Simulation summary

Calculations on BaZn2GeAs [I4mm] with SevenNet-0 (machine-learned potential) yield a ΔH$_{f}$ of -0.53 eV atom⁻¹.
Calculations on cubic Au$_{3}$Cu [Pm-3m, No. 221] (-4.5% uniaxial strain along [111]) with LDA (VWN) (remark: doubtful) yield a DOS within ~0.2 eV of E$_{F}$ of 0.295 states/eV per atom and a ⟨v$_{F}$⟩ of 8.976 10⁵ m/s.
With PBEsol, we obtain for trigonal Ti$_{3}$AlC$_{2}$N$_{2}$ [P3m1, No. 156] a bulk modulus K of 214 GPa.
With PBEsol, we obtain for cubic Be$_{4}$IrTl [F-43m, No. 216] a computed E$_{gap}$ of 0.00 eV.
Calculations on tetragonal ZrTaC$_{2}$ [P4mm, No. 99] with PBEsol yield a ΔH$_{f}$ of -0.82 eV atom⁻¹.
With rVV10, we obtain for monoclinic Zr$_{2}$SnPtSe$_{4}$Te$_{4}$ [Cm, No. 8] a ΔH$_{f}$ of -0.63 eV atom⁻¹.
With LDA, we obtain for trigonal CsTiO$_{6}$Cl [P312, No. 149] (remark: without LO-TO splitting) a highest phonon wavenumber at q = 0 (without LO–TO splitting) of 762 cm-1.
With SCAN, we obtain for tetragonal Be$_{2}$SnPbSb$_{4}$ [I-4, No. 82] a ΔH$_{f}$ of 0.03 eV atom⁻¹.
With PBEsol, we obtain for triclinic CsAlC$_{2}$S$_{5}$O [P1, No. 1] (remark: doubtful) a static dielectric constant of 9.8.
With r2SCAN, we obtain for Au3Zn2Al [Cmmm] (at 10 GPa) (remark: without LO-TO splitting) a highest phonon wavenumber at q = 0 (without LO–TO splitting) of 286 cm-1.
With r2SCAN, we obtain for hexagonal diamond Si [P63/mmc] (remark: without LO-TO splitting) a highest phonon wavenumber at q = 0 (without LO–TO splitting) of 514 cm-1. As measured, Si (P63/mmc) has a highest zone-centre phonon of 516 cm⁻¹ (4-layer polytype, powder, Raman at room temperature).
Calculations on monoclinic Li$_{2}$CdSiSeSTe$_{2}$ [Cm, No. 8] with PBEsol (remark: doubtful) yield a directional harmonic mean hole mass ⟨1/m$_{h}$*⟩⁻¹ of 0.628 m_e.
Calculations on MgScPt [Cmcm] with rev-vdW-DF2 yield a volume of 18.7 Å³/atom.
With LDA, we obtain for monoclinic ordered ScIn$_{0.5}$Al$_{1.5}$Sb$_{3}$ [Pm, No. 6] a DOS within ~0.4 eV of E$_{F}$ of 0.425 states/eV per atom.
Calculations on rhombohedral B$_{2}$PSb [R3m, No. 160] with HSE06 yield a computed E$_{gap}$ of 0.95 eV.
Calculations on tetragonal ScTi$_{2}$TaO$_{8}$ [I-4m2, No. 119] with PBEsol (remark: without LO-TO splitting) yield a highest phonon wavenumber at q = 0 (without LO–TO splitting) of 934 cm-1.
Calculations on MgCdSi2P4 [I-4] (-1.2% biaxial strain in the (001) plane) with LDA yield a strain-induced change in total energy of 1.799 meV/atom and an average in-plane stress (tensile positive) of -1.198 GPa.
Calculations on trigonal SrSnSeO$_{6}$ [P312, No. 149] (on the lattice of SrSnTeO6) with PET-OMat-S (machine-learned potential) yield a frequency of the lowest Γ-point optical mode (negative values denote imaginary frequencies) of 104.6 cm-1.
With MS2, we obtain for B2 PdAl [Pm-3m] a ΔH$_{f}$ of -0.91 eV atom⁻¹. Experimentally, PdAl (phase not stated) has a formation enthalpy of -39 kcal/mol, or -0.846 eV/atom (298 K).
Calculations on orthorhombic ordered Ta$_{0.2}$Nb$_{0.8}$N [Amm2, No. 38] with r2SCAN+SOC yield a DOS within ~0.2 eV of E$_{F}$ of 0.062 states/eV per atom.
Calculations on tetragonal Al$_{4}$AsS$_{3}$ [I4/mmm, No. 139] with PBEsol (remark: without LO-TO splitting) yield a highest phonon wavenumber at q = 0 (without LO–TO splitting) of 290 cm-1.
Calculations on Mn2FeSi [F-43m] with HSE03 (remark: not the ground state) yield a magnetic moment per atom of 2.66 Bohr magnetons per atom.
Calculations on Zr4N3O [Cmmm] with HSE06 yield a computed E$_{gap}$ of 0.00 eV.
With HSE06, we obtain for AuSn [P6/mmm] (remark: doubtful: it relaxed to a cell whose proportions differ from the given one's by over 8%) a computed E$_{gap}$ of 0.00 eV. Experimentally, AuSn (B8_1, P63/mmc) has a band gap of 0 eV (a metal, no gap).
With r2SCAN, we obtain for tetragonal Fe$_{4}$ZrSi$_{3}$ [P4/mmm, No. 123] a ΔH$_{f}$ of -0.25 eV atom⁻¹.
Calculations on trigonal Ga$_{3}$NPAs [P3m1, No. 156] (at 15 GPa) with LDA yield a computed E$_{gap}$ of 0.00 eV.
With HSE06+D3, we obtain for BeS [P4/nmm] a frequency of the highest optical mode at Γ in the computed cell of 713.7 cm-1.
Calculations on CoNiTe2O2 [P4mm] (+1.2% biaxial strain in the (001) plane) with r2SCAN yield a DOS within ~0.2 eV of E$_{F}$ of 0.446 states/eV per atom, a spin polarisation near the Fermi level of 8.47 % and a largest local magnetic moment (spin contribution) of 2.305 μB.
With PBEsol, we obtain for GaAlPN [Pmm2] a bulk modulus K of 121 GPa.
Calculations on monoclinic ordered LiAl$_{0.5}$Ga$_{0.5}$I$_{4}$ [C2, No. 5] (+1.5% uniaxial strain along [001]) with HSE06 yield a computed minimum direct band gap of 3.817 eV.
With r2SCAN, we obtain for palmierite-type Ba$_{3}$Nb$_{2}$O$_{8}$ (-2.4% biaxial strain in the (0001) plane) a frequency of the lowest Γ-point optical mode (negative values denote imaginary frequencies) of -26.47 cm-1, a direction-averaged optical dielectric constant of 3.631, a directionally averaged long-wavelength refractive index of 1.906 and a signed birefringence (n$_{ε}$ − n$_{ω}$) of 0.028.
With r2SCAN, we obtain for CrVO4-type thallium(III) phosphate a volume of 13.1 Å³/atom. Experimentally, it has a volume of 12.73 Å³/atom (diffraction).